TlV₆S₈ (P3̄), spin-paired calculation / DFT (r2SCAN) / V/N 15.9 Å³/atom
Pt2I3Cl (P21/c) / r2SCAN+rVV10 / V/N 30.0 Å³/atom
rock salt ThAs / DFT (r2SCAN) / V/N 27.2 Å³/atom [experiment: volume = 26.62 Å³/atom (diffraction)]
BaZnF₄ (Cmc2₁) / DFT (r2SCAN) / V/N 14.8 Å³/atom [experiment: volume = 14.81 Å³/atom (100 K, diffraction)]
LaRh₃B₂ (P6/mmm) / DFT (r2SCAN) / V/N 13.7 Å³/atom [experiment: volume = 13.63 Å³/atom (diffraction)]
Pb2GaF7 (P-1) / DFT (r2SCAN) / V/N 14.2 Å³/atom
LuAu2 (I4/mmm), no spin / r2SCAN+rVV10 / V/N 19.4 Å³/atom
Cs2Ge2O3 (I213) / DFT (r2SCAN) / V/N 22.8 Å³/atom
PbVO₃Br (Pca2₁) / r2SCAN+rVV10 / V/N 16.4 Å³/atom
LuNbN2 (P63/mmc) / DFT-PBE / V/N 11.8 Å³/atom
LuY₂Pt (Pnma) / DFT (r2SCAN) / V/N 27.3 Å³/atom
SrLu₁₁Ir₁₂ (P4/mmm) / DFT (r2SCAN) / V/N 18.9 Å³/atom
ZrGaSb (Cmcm) / DFT (r2SCAN) / V/N 21.4 Å³/atom
BaSrSb (I4/mmm) / DFT (r2SCAN) / V/N 41.1 Å³/atom
LiAlSnSe₄ (I4̄) / r2SCAN+rVV10 / V/N 26.0 Å³/atom
BaY₄In₅ (P4/mmm) / DFT-PBE / V/N 28.8 Å³/atom